PBEsol+DMFT gives RhGaS [Pmn21] (-1% uniaxial strain along [010]) a largest persistent d-electron local moment in the paramagnet of 0.018 μB and a largest equal-time local magnetic moment of any d shell of 1.213 μB.

PET-OMat-S (machine-learned potential) gives Zn₃Be₂S₂Se₃ [No. 160] (remark: without LO-TO splitting) a highest optical phonon frequency at Γ of 586 1/cm.

evGW0@r²SCAN gives KSePS [No. 9] a calculated band gap Eg of 3.2 eV.

r²SCAN gives MnSrBaTeO₆ [No. 216] (remark: not the ground state) an atomic volume of 13 Å³ per atom.

HISS predicts that Ti₃Se₂ [No. 139] has a calculated band gap Eg of 0.0 eV.

r²SCAN+D3(BJ) predicts that Sb₂AsS₂ [No. 12] has a minimum distance from S to its nearest neighbors of 2.437 angstrom and a distance from sulfur to the furthest atom in its first coordination sphere of 2.710 angstrom.

MACE-MPA-0 (machine-learned potential) gives CaPdZn6 [P4/mmm] an isotropic shear modulus μ (Hill approximation) of 10.76 GPa, a polycrystalline Young's modulus (Hill) of 30.20 GPa, an elastic constant C11 of 65.72 GPa, an elastic constant C12 of 38.07 GPa, an elastic constant C13 of 50.01 GPa and an elastic constant C33 of 69.29 GPa.

r²SCAN+rVV10 gives ZnSeO₄ [No. 88] (using the ZnMoO₄ cell parameters) a min. optical phonon freq. at Γ (imag. as negative) of -42.69 1/cm.

HSE06 predicts that Rh₆WV [No. 123] has an E_f of -0.4 eV/atom.

PBEsol+D3 predicts that CdMg₂TeO₆ [No. 146] has a hole effective mass (harmonic mean over directions) of 1.803 m0.

optB86b-vdW predicts that Hf₂MgC [No. 160] (remark: doubtful: it includes the strain energy of another functional's geometry) has an E_f of -0.5 eV/atom.

r²SCAN+D4 predicts that Zn₃Cd₃MgSe₇ [No. 160] has an atomic volume of 25 Å³ per atom.

r²SCAN predicts that CuZn₃ [No. 47] has an atomic volume of 13 Å³ per atom.

GW (G₀W₀@r²SCAN) gives Ca4Bi2O [I4/mmm] a calculated band gap Eg of 2.0 eV.

PBEsol gives Y2CoGe3 [Cm] a D(E) averaged from about 0.2 eV below to about 0.2 eV above EF of 0.564 states/eV per atom, an isotropic shear modulus μ (Hill approximation) of 50.66 GPa, a polycrystalline Young's modulus (Hill) of 129.1 GPa, an intraband plasma frequency ωp (isotropic average) of 2.776 eV, a product of resistivity and electron mean free path, averaged over directions of 21.60 10⁻¹⁶ Ω m² and a Voigt-Reuss-Hill Poisson ratio ν_VRH of 0.274.

HSE06 predicts that NiTaSi [No. 216] has an E_f of -0.4 eV/atom.

PBEsol gives WTiN [No. 157] an atomic volume of 12 Å³ per atom.

MACE-MPA-0 (machine-learned potential) predicts that AlCuNi₂ [No. 47] has a bulk modulus B of 160 GPa.

HLE17 gives HfZr2GeC4 [P3m1] (remark: doubtful) an electron effective mass of 0.62 m0.

r²SCAN gives InB₄N₅ [No. 119] a mass density of 5.139 g/cm^3, a mean nearest-neighbour distance of 1.644 angstrom, a unit cell dimension a of 2.690 angstrom, a unit-cell edge length c of 20.37 angstrom and an average of the 4 shortest interatomic distances from the In site of 2.095 angstrom.

HSE06 predicts that WMoRu3Rh3 [Amm2] has a D(E) averaged from about 0.2 eV below to about 0.2 eV above EF of 0.374 states/eV per atom.

MACE-MPA-0+D3(BJ) (machine-learned potential) predicts that AgC2N3 [Cmcm] (remark: doubtful: it relaxed to a cell whose proportions differ from the given one's by over 8%) has an atomic volume of 15 Å³ per atom. As measured, AgC2N3 (Pnma) has a volume of 14.53 Å³/atom (diffraction).

mBEEF gives InTa₃ [No. 123] ((100)-plane biaxial strain: +1.2%) a calculated band gap Eg of 0.0 eV.

rVV10 gives SnWS₂Se₂ [No. 164] an atomic volume of 23 Å³ per atom.